First-principles data

crystal & symmetry & case & measured & theory & remark & result \\
\hline
Mn$_3$CoNi$_{12}$ & P4/mmm, No. 123 & - & - & SevenNet-0 (machine-learned potential) & - & VRH shear modulus G 60.77 GPa; VRH-averaged elastic modulus E 163.7 GPa; elastic tensor component C$_{11}$ 240.0 GPa; elastic tensor component C$_{12}$ 150.0 GPa; elastic tensor component C$_{13}$ 150.2 GPa; elastic tensor component C$_{33}$ 227.8 GPa \\
Be5Fe & F-43m & -3% uniaxial strain along [001] & unstrained Be5Fe (phase not stated): density 3.289 g/cm³ (X-ray density) & GGA-PBEsol & - & density ρ 3.507 g/cm³; nearest-neighbor distance averaged over all atoms 2.125 angstrom; minimum first-shell distance around Be 2.015 angstrom; longest Be bond length in the first coordination shell 2.495 angstrom; average transverse strain 0.730 % \\
TiZnGa$_2$ & P4/mmm, No. 123 & - & - & GGA-PBEsol & - & bulk modulus B 118 GPa \\
CaAuP & P-6m2 & - & - & PET-OMat-S (machine-learned potential) & - & elastic tensor component C$_{44}$ 26.65 GPa; isotropic Poisson ratio (VRH) 0.302; longitudinal acoustic velocity (polycrystalline average) 4.025 km s⁻¹; transverse elastic wave velocity in the polycrystal 2.143 km s⁻¹; θ$_D$ from the mean sound velocity 257.4 K \\
La$_8$Bi$_2$Te$_4$SeS & C2/m, No. 12 & - & - & GGA-PBEsol & - & bulk modulus B 63 GPa \\
Ga$_5$Al$_3$Bi$_8$ & R3m, No. 160 & - & - & HSE06 & doubtful: it includes the strain energy of another functional's geometry & heat of formation -0.04 eV/atom \\
Ag$_{12}$Al$_5$Ga & P$\bar{6}$2m, No. 189 & - & - & GAM & - & volume per atom 17.3 Å³ per atom \\
TaIrGe & P-43m & - & - & PET-MAD-S 1.6 (machine-learned potential) & - & transverse elastic wave velocity in the polycrystal 1.959 km s⁻¹; θ$_D$ from the mean sound velocity 245.8 K \\
Ba$_2$MgB$_2$O$_6$ & R$\bar{3}$m, No. 166 & - & - & WC & - & heat of formation -2.83 eV/atom \\
Ba$_2$SrIrSe$_6$ & Fm$\bar{3}$m, No. 225 & - & - & GGA-PBEsol & doubtful: a missing or small moment may come from starting with too little spin, or none & electronic density of states near the Fermi level (within about 0.2 eV) 1.320 states/eV per atom \\
Ca$_2$Ga$_2$O$_5$ & Ima2, No. 46 & uniaxial [010] strain of +2.4%, laterally clamped & - & r²SCAN & - & optical transition energy (median) 9.415 eV; strain-induced change in total energy 4.957 meV/atom; longitudinal stress in uniaxial tension (+) or compression (−) 5.694 GPa \\
alpha-alane & - & P = 10 GPa & AlH3 (R-3c) at ambient pressure: optical gap 3.72 eV (powder, UV-vis diffuse reflectance absorption edge) & GW (G0W0@PBEsol) & - & calculated min. direct gap 5.200 eV \\